Calculated properties

crystal & space group & case & experimental value & theory & remark & result \\
\hline
(112̄0) MgGeN₂ surface & P3m1, #156 & 4.9 Å film & MgGeN2 (Pna21): band gap = 4.28 eV (film, optical transmittance) & HSE06@PBE & - & calculated band gap 1.85 eV \\
(010) AlInP₂ surface & Cm, #8 & 10.0 Å film & - & HSE06@PBE & - & electron affinity 3.60 eV \\
Bi₃Na₄SbSe₈ & R3̄m, #166 & - & - & PBE+rVV10L & doubtful: it includes the strain energy of another functional's geometry & formation energy -0.71 eV/atom \\
3R-NbSe₂ & R3m, #160 & nanosheet, 4 layers & - & PBE+D3(BJ) & - & cleavage energy 0.63 J/m2 \\
MgSiN₂ & R3m, #160 & - & MgSiN2 (Pna21): band gap = 5.6 eV (X-ray emission and absorption) & HSEsol & - & calculated widest gap near the Fermi level 2.811 eV; calculated gap between filled and empty levels 2.811 eV \\
antifluorite SnMg₂ & Fm3̄m, #225 & - & - & DFT-PBEsol & doubtful & density of states within about 0.2 eV of the Fermi level 0.080 states/eV per atom \\
(112̄0) Zn₂SrAs₂ surface & P3̄m1, #164 & 8.5 Å film & - & GLLB-SC & - & calculated band gap 1.85 eV \\
NaLiTa2O4 & P-3m1 & neutral Na-on-Ta antisite, under -0.8% of biaxial strain in the (0001) plane, 32-atom cell, from the pure elements & - & DFT (r2SCAN) & doubtful: it includes the strain energy of another functional's geometry & formation energy 2.62 eV \\
TiMoSe4 & Pmma & - & - & PBE+D3(BJ) & - & volume 20.2 Å³/atom \\
(001) cristobalite SiO₂ surface & P4₁2₁2, #92 & 5.3 Å film & SiO2 (amorphous): ionisation energy = 9.4 eV & TPSS & - & ionization energy 7.98 eV \\
WMoSi4 & C2/m & - & - & DFT-PBE & - & density of states within about 0.2 eV of the Fermi level 0.081 states/eV per atom \\
GaAlIn₄Se₆ & - & nanosheet & - & DFT-PBEsol & - & formation energy -0.51 eV/atom \\
(110) AgLi₂Ge surface & Fm3̄m, #225 & 6.6 Å film & - & DFT-PBEsol & - & calculated band gap 0.00 eV \\
GaAlPSb & P3m1 & - & - & DFT (LDA) & - & calculated gap between filled and empty levels 0.000 eV \\
AuCuSnBi & P3m1 & - & - & DFT-PBEsol & - & volume 21.7 Å³/atom \\
(001) CuSr₂O₄ surface & I4/mmm, #139 & 12.2 Å film & - & DFT (r2SCAN) & - & surface energy 0.62 J/m2 \\